{"formula": "LaN₃O₆", "sg": "R3m", "case": "-3.6% biaxial strain parallel to (0001)", "xc": "PBEsol", "atomic volume [Å^3/atom]": 12.6}
{"formula": "A-type Y2O3", "sg": "P-3m1", "case": "+1% biaxial strain in the (0001) plane", "xc": "GW (G0W0@PBE)", "theoretical band gap [eV]": 5.70, "measured": "unstrained Y2O3 (Ia-3): band gap = 5.6 eV (approximate value)"}
{"formula": "CdGeBr6", "sg": "R3", "xc": "PET-OMAD-S+D3(BJ) (machine-learned potential)", "bulk modulus K [GPa]": 19}
{"formula": "TaHfC₂", "sg": "Cm", "xc": "rSCAN", "remark": "doubtful: it includes the strain energy of another functional's geometry", "E_f [eV/atom]": -0.98}
{"formula": "InAlSc₈N₁₀", "sg": "P2/m", "case": "+4.5% biaxial strain parallel to (001)", "xc": "LDA", "atomic volume [Å^3/atom]": 11.5}
{"formula": "Sn₅C₃", "sg": "P4̄3m", "xc": "r2SCAN", "E_f [eV/atom]": 0.94}
{"formula": "Hf₂TiC₂N", "sg": "P3m1", "xc": "MACE-MPA-0 (machine-learned potential)", "bulk modulus K [GPa]": 266}
{"formula": "AlGaIn₂O₆", "sg": "Cm", "case": "shear strain of +2.25% between the [100] and [010] directions", "xc": "optB88-vdW", "remark": "doubtful: the differences between the cells may be largely numerical noise or rounding", "average electron effective mass [mₑ]": 0.25}
{"formula": "Sn₅Si₃", "sg": "P3m1", "xc": "MACE-MPA-0 (machine-learned potential)", "atomic volume [Å^3/atom]": 29.4}
{"formula": "ScAlN2", "sg": "P4/mmm", "case": "-1.6% biaxial strain in the (110) plane", "xc": "MACE-MPA-0 (machine-learned potential)", "remark": "without LO-TO splitting", "highest optical phonon frequency at Γ [1/cm]": 591}
{"formula": "CdSiCS", "sg": "P3m1", "case": "-1.5% uniaxial strain along [0001], other dimensions held", "xc": "SevenNet-0 (machine-learned potential)", "remark": "without LO-TO splitting", "highest optical phonon frequency at Γ [1/cm]": 678}
{"formula": "strontium zincate", "sg": "Pnma", "xc": "PBEsol", "atomic volume [Å^3/atom]": 13.6, "measured": "volume = 13.90 Å³/atom (diffraction)"}
{"formula": "LaBrCl2", "sg": "Pm", "case": "-3% uniaxial strain along [100]", "xc": "PBEsol", "distance from La to its farthest first-shell neighbor [Å]": 3.093, "mean transverse strain ε_trans [%]": 0.804}
{"formula": "Cd2AsBr", "sg": "P3m1", "xc": "AM05", "bulk modulus K [GPa]": 25}
{"formula": "MnNi2Ge2", "sg": "Cmcm", "case": "+3.6% shear strain between [010] and [100]", "xc": "PBE", "electronic DOS in a window of about ±0.2 eV centered on the Fermi energy [states/eV per atom]": 0.442, "spin polarization near EF [%]": 5.22, "largest atomic spin magnetic moment [μ_B]": 3.474, "E(ε) − E(0) [meV per atom]": 2.780, "shear component of the stress tensor [GPa]": 1.758}
{"formula": "Cs₂SBrF₆", "sg": "Fm3̄m", "xc": "PBEsol", "theoretical band gap [eV]": 0.00}